PBEsol run on rock-salt RbF [Fm-3m], at 1 GPa finished: shear modulus (Hill average) = 15.27 GPa, Young's modulus (Hill average) = 39.89 GPa, elastic constant C11 = 71.76 GPa, elastic constant C12 = 15.48 GPa, elastic constant C44 = 9.89 GPa [measured: RbF (NaCl structure, Fm-3m) at ambient pressure: Young's modulus 33.35 GPa (polycrystal, 298 K, Voigt-Reuss-Hill average of single-crystal constants, from single-crystal elastic constants); RbF (NaCl type, Fm-3m) at ambient pressure: C12 14.49 GPa (single crystal, 300 K, adiabatic); RbF (rock salt, Fm-3m) at ambient pressure: shear modulus 12.84 GPa (295 K, Hill average of single-crystal constants, ultrasonic pulse), C11 57 GPa (single crystal); RbF (rocksalt, Fm-3m) at ambient pressure: C44 9.25 GPa]
SevenNet-0 (machine-learned potential) run on trigonal HfTi2N3 [P-3m1] finished: shear modulus (Hill average) = 116.7 GPa, Young's modulus (Hill average) = 307.0 GPa, elastic constant C11 = 427.7 GPa, elastic constant C12 = 187.1 GPa, elastic constant C13 = 225.2 GPa, elastic constant C33 = 369.4 GPa
PBEsol run on cubic In4P3N [P-43m] finished: shear modulus (Hill average) = 32.58 GPa, Young's modulus (Hill average) = 85.72 GPa, highest zone-centre vibration of the computed cell = 428.2 cm⁻¹, energy of mixing from InP and InN in the F-43m structure = 96.08 meV/atom, Poisson's ratio (Hill average) = 0.316, Vickers hardness (empirical estimate) = 4.919 GPa
PET-OMAD-S (machine-learned potential) run on α-Zr [P63/mmc], at 4.5 GPa finished: shear modulus (Hill average) = 27.07 GPa, Young's modulus (Hill average) = 74.62 GPa, elastic constant C11 = 131.6 GPa, elastic constant C12 = 84.13 GPa, elastic constant C13 = 80.04 GPa, elastic constant C33 = 176.0 GPa [measured: Zr (P63/mmc) at ambient pressure: Young's modulus 95 GPa (298 K, commercial purity), C11 144 GPa, C12 74 GPa (single crystal), C13 65.4 GPa (single crystal, 300 K); Zr (hcp, P63/mmc) at ambient pressure: C33 165.17 GPa (single crystal, 298 K); Zr (hexagonal, P63/mmc) at ambient pressure: shear modulus 33 GPa]
PBEsol run on L12 Pd3Sn [Pm-3m], on the lattice of Pd3Pb finished: shear modulus (Hill average) = 54.80 GPa, Young's modulus (Hill average) = 145.1 GPa, elastic constant C11 = 194.3 GPa, elastic constant C12 = 108.8 GPa, elastic constant C44 = 64.68 GPa, Poisson's ratio (Hill average) = 0.324
PBEsol run on cubic La3YAs4 [Pm-3m] finished: shear modulus (Hill average) = 43.76 GPa, Young's modulus (Hill average) = 109.4 GPa, highest zone-centre vibration of the computed cell = 169.8 cm⁻¹, energy of mixing from YAs and LaAs in the Fm-3m structure = 30.21 meV/atom, Poisson's ratio (Hill average) = 0.250, longitudinal speed of sound in a polycrystal = 4.639 km/s